Simulation summary

Experimentally, CdBiO2I (alloy, I4/mmm) has a band gap of 2.52 eV (nanostructure, optical absorption edge).
Q: What does HSE give for CdBiO₂I (P2₁/m)?
A: The calculated band gap is 3.09 eV.